- PbSnGe$_{2}$Te$_{4}$ (space group R3m), temperature: 300: Boltzmann equation in PET-MAD, on a structure that the potential relaxed and DFT didn't direction-averaged lattice thermal conductivity at room temperature from the phonon BTE with a machine-learning interatomic potential 1.04 W m⁻¹ K⁻¹, highest principal lattice thermal conductivity at room temperature from the Peierls–Boltzmann equation with a machine-learned force field 1.21 W m⁻¹ K⁻¹, smallest principal value of the MLIP-based BTE lattice thermal conductivity tensor at room temperature 0.70 W m⁻¹ K⁻¹, ratio of κ$_{L}$ along the most conductive direction to that along the least conductive at room temperature (Boltzmann transport, ML interatomic potential) 1.72, directionally averaged lattice thermal conductivity κ$_{L}$ of the isotopically pure crystal at room temperature from the phonon BTE with an ML potential 1.05 W m⁻¹ K⁻¹, MLIP-predicted mean relative line width of the phonon modes at room temperature from the Peierls-Boltzmann equation 3.61 %
- Chevrel-phase YbMo$_{6}$S$_{8}$: r2SCAN average volume per atom 18.4 Å^3/atom [measured: volume 18.36 Å³/atom (diffraction)]
- LaMg$_{7}$Al$_{5}$ (space group Imm2): r2SCAN ρ$_{calc}$ 2.71 g/cm3, E$_{compound}$ − E$_{competing}$ phases 26 meV atom⁻¹, cohesive energy 2.73 eV atom⁻¹, density of states at the Fermi level 0.40 per eV per atom
- Ga$_{4}$SnO$_{8}$ (space group C2/m): AMSET without the carriers' screening of phonons (r2SCAN's bands fitted to HSE06's, with spin-orbit coupling) ratio of POP to total scattering rate for electrons in the pristine crystal at T = 900 K 98 %, best-to-worst-axis S²σ ratio at 900 K from AMSET, at the electron concentration that maximizes the best-axis S²σ 1.2, (S²σ)_max along the best-performing axis (n-type, T = 900 K, AMSET) 2.7 μW/(cm K²), electron conductivity σ$_{n}$ at 900 K (10¹⁹ electrons/cm³, AMSET) 23 S/cm, electron mobility at n = 10¹⁹ cm⁻³ and 900 K (AMSET) 15 cm2/V·s